CdMgCl4, sheet, +3.2% biaxial strain in its plane
functional: RPBE
CBM depth below vacuum: 4.03 eV

HfNb3O8 (space group Immm)
functional: MACE-MPA-0 (machine-learned potential)
remark: without LO-TO splitting
highest optical phonon frequency at Γ: 567 cm-1

CoAgAl2 (space group P4/mmm), -1% uniaxial strain along [001]
functional: r2SCAN
computed Eg: 0.00 eV

NaI (space group Fm-3m)
functional: PW91
volume: 34.7 Å³/atom
lab value: volume 33.90 Å³/atom (diffraction)

CW2 (space group No. 60), uniaxial strain ∥ [001]: -0.8%
functional: PET-OMat-S (machine-learned potential)
energy difference ΔE with respect to the unstrained lattice: 0.800 meV atom⁻¹
uniaxial stress (+ tensile, − compressive): -2.632 GPa

AlN2Y (space group No. 156)
functional: PET-OMat-S (machine-learned potential)
min. optical phonon freq. at Γ (imag. as negative): 62.70 cm-1

O5SnW (space group No. 6), under biaxial strain of -0.8% in the (001) plane
functional: PBEsol
computed direct band gap: 1.162 eV

B2Cd2O5 (space group No. 2)
functional: HSE06@PBE
computed direct band gap: 4.108 eV